Calculated properties

crystal; symmetry; system; experiment; functional; remark; result
orthorhombic SnZnNa2Se4; #42; -; -; HSE06; -; V/N 24.2 Å³ per atom
rhombohedral Fe6ScGe4; #166; 120° spin configuration; -; LDA; -; magnetic moment per atom 0.00 μB per atom
Cd3Hg3SSe5; P3m1; -; -; Stillinger-Weber (force field); -; V/N 27.4 Å³ per atom
hexagonal PdLaP; #194; -; a = 4.269, c = 7.909 Å (Ni2In type); PBEsol; -; "lattice constant a 4.225 angstrom; lattice parameter c 7.915 angstrom; density ρ 7.498 g/cc; average nearest-neighbor distance 2.673 angstrom"
Ba4SnGeBi4; Cm; -1.2% biaxial strain in the (010) plane; -; r²SCAN; -; "lattice constant a 13.04 angstrom; cell parameter along the b axis 4.765 angstrom; lattice parameter c 13.28 angstrom; density ρ 6.856 g/cc; average nearest-neighbor distance 3.106 angstrom; shortest Bi–neighbor distance in the first coordination shell 2.782 angstrom"
monoclinic Pb7SnIr2; #8; -; -; r²SCAN-L; -; electronic DOS in a window of about ±0.2 eV centered on the Fermi energy 0.427 states/eV per atom
trigonal PtV2Zr2Se10; #156; -; -; rev-vdW-DF2; -; magnetic moment per atom 0.15 μB per atom
monoclinic HgMgS2; #8; -; -; HSE06; -; "shortest Hg–neighbor distance in the first coordination shell 2.561 angstrom; distance from mercury to the furthest atom in its first coordination sphere 2.570 angstrom"
tetragonal Sn2Pd2Ca; #139; -; -; PET-OMat-S (machine-learned potential); without LO-TO splitting; highest phonon wavenumber at q = 0 (without LO–TO splitting) 182 cm-1
orthorhombic Rb2Cs2TeSe; #39; -; -; MACE-MPA-0+D3(BJ) (machine-learned potential); -; V/N 49.1 Å³ per atom
orthorhombic PtCoFe2La2B4; #21; +0.75% axial strain in the [001] direction; -; HSE06; -; theoretical VBM–CBM gap 0.00 eV
rhombohedral CuRuO3; #148; -; -; PBEsol; -; min. optical phonon freq. at Γ (imag. as negative) -165.4 cm-1
Ir9Pt; P-6m2; -; -; MACE-MPA-0 (machine-learned potential); -; bulk modulus B0 365 GPa
tetragonal Zn3Ni2W; #123; -; -; HSE06; -; theoretical VBM–CBM gap 0.00 eV
rhombohedral CsClF6; #148; -; -; r²SCAN; doubtful; me* 3.13 m0
monoclinic PtVTe4; #10; -; -; r²SCAN+D3(BJ); -; "density ρ 8.117 g/cc; average nearest-neighbor distance 2.699 angstrom; lattice constant a 5.797 angstrom; cell parameter along the b axis 3.875 angstrom; lattice parameter c 6.889 angstrom; conventional unit-cell parameter β 90.61 °"
tetragonal Hg2Au4Ca; #139; -; -; r²SCAN; -; electronic DOS in a window of about ±0.2 eV centered on the Fermi energy 0.254 states/eV per atom
trigonal BiInCsH; #156; -; -; MACE-MPA-0 (machine-learned potential); -; min. optical phonon freq. at Γ (imag. as negative) 49.57 cm-1
orthorhombic Sr3As2; #43; -; Sr3As2 (phase not stated): formation enthalpy -147.3 kcal/mol (298 K); optB88-vdW; -; heat of formation -1.25 eV/atom
La4Al3Ga; C2/m; -; -; PBEsol; -; heat of formation -0.45 eV/atom
HfNb3Co8Al4; Pm-3m; -; -; PBEsol; -; heat of formation -0.48 eV/atom
β-TeO2; -; (001) plane strained biaxially by -3%; unstrained TeO2 (Pbca): optical gap 3.7 eV (optical absorption); RS-DDH; -; theoretical VBM–CBM gap 3.75 eV
tetragonal ZrCs2Br5Cl; #107; -; -; PET-OMAD-S (machine-learned potential); -; "Hill shear modulus 5.87 GPa; polycrystalline Young's modulus (Hill) 14.91 GPa; elastic constant C11 19.42 GPa; elastic constant C12 4.90 GPa; elastic constant C13 8.04 GPa; elastic constant C33 16.66 GPa"
cubic Ti2NaO4; #227; -; -; HSE06; -; theoretical VBM–CBM gap 0.00 eV
stannite HgCu2GeS4; #121; -; -; SG4; doubtful: it includes the strain energy of another functional's geometry; heat of formation -0.27 eV/atom
Au5In; P4/mmm; -; -; AM05; -; min. optical phonon freq. at Γ (imag. as negative) 49.80 cm-1
orthorhombic VZrMo2Se8; #25; -; -; HSE12s; -; largest single-site spin moment (m_max) 1.715 μB
Ba2CN2Cl2; C2/m; on the lattice of Eu2CN2Cl2; -; r²SCAN; doubtful; me* 1.84 m0
hexagonal Au5Pt; #189; -2% axial strain in the [1-100] direction; -; SOGGA; -; electronic DOS in a window of about ±0.2 eV centered on the Fermi energy 0.340 states/eV per atom
tetragonal AgPd3Sc2; #99; (001) plane strained biaxially by +2%; -; HSE06; -; theoretical VBM–CBM gap 0.00 eV
hexagonal AlCr2ZrC2; #194; -; -; AM05; -; magnetic moment per atom 0.48 μB per atom
MgGaF5; C2/c; -3.6% biaxial strain in the (100) plane; -; HSE06; -; "theoretical minimum direct band gap 8.098 eV; reciprocal of the direction-averaged inverse hole effective mass 3.746 m0; elastic strain energy 23.88 meV/atom; average in-plane stress (tensile positive) -9.107 GPa"